{"compound": "Hf₅Ir₄Co", "space_group": "P4/mmm", "method": "DFT (LDA)", "remark": "not the ground state", "magnetization M [μB/atom]": 0.0}
{"compound": "Cd₄S₂SeTe", "space_group": "I-42m", "method": "PET-MAD-S 1.6+D3(BJ) (machine-learned potential)", "incompressibility [GPa]": 52}
{"compound": "K₂RuF₆", "space_group": "P-3m1", "method": "rSCAN", "magnetization M [μB/atom]": 0.2}
{"compound": "PdRu₇Ge₄", "space_group": "P-3m1", "method": "HISS", "theoretical bandgap [eV]": 0.0}
{"compound": "HfAuNi4", "space_group": "F-43m", "method": "DFT-PBEsol", "ρ_calc [g cm⁻³]": 13.37, "mean nearest-neighbour distance [Å]": 2.507, "a-axis length [Å]": 6.718, "mean distance between the gold site and the 16 closest atoms [Å]": 2.816}
{"compound": "zincblende VS", "method": "optPBE-vdW", "remark": "doubtful: it includes the strain energy of another functional's geometry", "total energy with respect to the Pnma structure [meV/atom]": 282.2}
{"compound": "Fe3MnNi12", "space_group": "P4/mmm", "method": "DFT-HSE06", "magnetization M [μB/atom]": 1.5}
{"compound": "SrScPt₂Ga₂", "space_group": "P-3m1", "method": "r²SCAN+rVV10", "average volume per atom [Å³ per atom]": 20}
{"compound": "NaCuSe", "space_group": "Cmme", "method": "DD-r²SCANH", "theoretical lowest direct bandgap [eV]": 3.796, "median optical transition energy [eV]": 6.607}
{"compound": "TiNbPt₃Al₃", "space_group": "Pmm2", "method": "PET-OMat-S (machine-learned potential)", "remark": "without LO-TO splitting", "highest optical phonon frequency at Γ [1/cm]": 368}
{"compound": "Fe₂B", "space_group": "I4/mcm", "system": "(001) biaxial strain, ε = +2.4%", "method": "WC", "DOS within ~0.2 eV of EF [states/eV per atom]": 0.857, "spin polarization near the Fermi level [%]": -7.20, "maximum spin magnetic moment on a single atom [μB]": 1.780, "measured": "unstrained Fe2B (tetragonal CuAl2-type, I4/mcm): ordered moment 1.9 μB (for Fe)"}
{"compound": "Hf₂RePt", "space_group": "P4/mmm", "method": "optB88-vdW", "average volume per atom [Å³ per atom]": 18}
{"compound": "C4Cl3CoO4Pb", "space_group": "R3", "method": "r²SCAN+D3(BJ)", "incompressibility [GPa]": 9}
{"compound": "SrCaMg₂Ag₄", "space_group": "Pmm2", "system": "(010) biaxial strain, ε = +2.4%", "method": "DFT-r2SCAN", "a-axis length [Å]": 4.867, "cell parameter along the b axis [Å]": 6.998, "c-axis length [Å]": 5.911, "ρ_calc [g cm⁻³]": 5.013, "mean nearest-neighbour distance [Å]": 2.912, "shortest bond length from Ca to its first coordination sphere [Å]": 3.202}
{"compound": "CrAlF₆", "space_group": "Fm-3m", "system": "at the lattice parameters of MoAlF₆", "method": "DFT-r2SCAN", "remark": "doubtful", "directionally averaged hole effective mass (harmonic mean) [m_e]": 4.335}
{"compound": "Nb₃AlN₂", "space_group": "P6₃/mmc", "system": "(0001) biaxial strain, ε = -1%", "method": "DFT-r2SCAN", "DOS within ~0.4 eV of EF [states/eV per atom]": 0.602, "strain energy [meV/atom]": 2.898, "half-trace of the in-plane stress tensor (compression negative) [GPa]": -3.248}
{"compound": "Sr2PtLi", "space_group": "R3m", "method": "optB86b-vdW", "remark": "doubtful", "average Fermi velocity [10⁵ m/s]": 4.165}
{"compound": "C₁₀H₆Se₂", "space_group": "P-1", "system": "(001) biaxial strain, ε = +1%", "method": "rVV10", "strain energy [meV/atom]": 0.153, "half-trace of the in-plane stress tensor (compression negative) [GPa]": 0.276}
{"compound": "Zr₂PdMn₃Al₂", "space_group": "P3m1", "system": "(10-10) biaxial strain, ε = +0.8%", "method": "DFT-HSE06", "DOS within ~0.2 eV of EF [states/eV per atom]": 0.260, "spin polarization near the Fermi level [%]": -7.38, "maximum spin magnetic moment on a single atom [μB]": 4.106}
{"compound": "Ti₄VGe₃", "space_group": "I4/mcm", "system": "+1.2% uniaxial strain parallel to [110]", "method": "DFT-r2SCAN", "DOS within ~0.4 eV of EF [states/eV per atom]": 0.787, "strain energy [meV/atom]": 1.844, "σ_uniaxial (tensile > 0) [GPa]": 3.363}
{"compound": "RbFeO₆I", "space_group": "P312", "method": "HLE17", "magnetization M [μB/atom]": 0.2}
{"compound": "SnBrI", "space_group": "Pnma", "method": "DFT (LDA)", "directionally averaged hole effective mass (harmonic mean) [m_e]": 0.446, "GH [GPa]": 11.01, "VRH-averaged elastic modulus E [GPa]": 28.00, "Poisson's ratio (Voigt–Reuss–Hill average)": 0.271}
{"compound": "CoNi₂Si₄", "space_group": "R-3m", "method": "MACE-MPA-0 (machine-learned potential)", "GH [GPa]": 29.92, "VRH-averaged elastic modulus E [GPa]": 84.11, "elastic stiffness c11 [GPa]": 165.6, "elastic stiffness c12 [GPa]": 147.7, "elastic stiffness c13 [GPa]": 107.5, "elastic stiffness c33 [GPa]": 299.7}
{"compound": "MoCoSi", "space_group": "F-43m", "method": "PBEsol+SOC", "remark": "doubtful: it includes the strain energy of another functional's geometry", "total energy with respect to the Pnma structure [meV/atom]": 301.3}